Computed values

Within SevenNet-0 (machine-learned potential), trigonal CsLaHgBr6 [P312, no. 149] (under 1 GPa pressure) (remark: without LO-TO splitting) is found to have an ω_max(Γ) of 150 cm-1. Within DFT-PBEsol, rhombohedral Hf2SnN [R-3m, no. 166] (in the Ti2SnN lattice) (remark: without LO-TO splitting) is found to have an ω_max(Γ) of 646 cm-1. tetragonal YAuCu [I4mm, no. 107] was studied in DFT-HSE06 (remark: without LO-TO splitting), where its ω_max(Γ) equals 189 cm-1. Within PET-OMAD-S (machine-learned potential), tetragonal hafnium diantimonide [P4/nmm, no. 129] (remark: without LO-TO splitting) is found to have an ω_max(Γ) of 204 cm-1. Experimentally, CuInS2 (I-42d) has a highest zone-centre phonon of 328 cm⁻¹ (infrared spectroscopy). CuAu-ordered copper indium sulfide [P-4m2, no. 115] was studied in DFT (LDA) (remark: without LO-TO splitting), where its ω_max(Γ) equals 316 cm-1. Within Stillinger-Weber (force field), orthorhombic Cd2STe [Pmn2_1, no. 31] (under 0.5 GPa pressure) (remark: without LO-TO splitting) is found to have an ω_max(Γ) of 361 cm-1. Experiment gives Zn2SnO4 (inverse spinel, Fd-3m) a highest zone-centre phonon of 667 cm⁻¹ (ceramic, 300 K, Raman spectroscopy). Zn2SnO4 [Imma] was studied in DFT-r2SCAN (remark: without LO-TO splitting), where its ω_max(Γ) equals 709 cm-1. AlB3As4 [R3m] (at 20 GPa) was studied in GFN1-xTB (tight binding) (remark: without LO-TO splitting), where its ω_max(Γ) equals 779 cm-1. BaSnSb2O8 [P-3m1] was studied in DFT-PBEsol (remark: without LO-TO splitting), where its ω_max(Γ) equals 888 cm-1. hexagonal TaRhNi [P6_3/mmc, no. 194] was studied in DFT-HSE06 (remark: without LO-TO splitting), where its ω_max(Γ) equals 276 cm-1. Within DFT-r2SCAN, trigonal In4P2AsSb [P3m1, no. 156] (remark: without LO-TO splitting) is found to have an ω_max(Γ) of 319 cm-1. Within PET-MAD-S 1.6 (machine-learned potential), tetragonal AgCu2I4 [P-42m, no. 111] (+2.4% biaxial strain in (001), no Poisson relaxation) (remark: without LO-TO splitting) is found to have an ω_max(Γ) of 148 cm-1.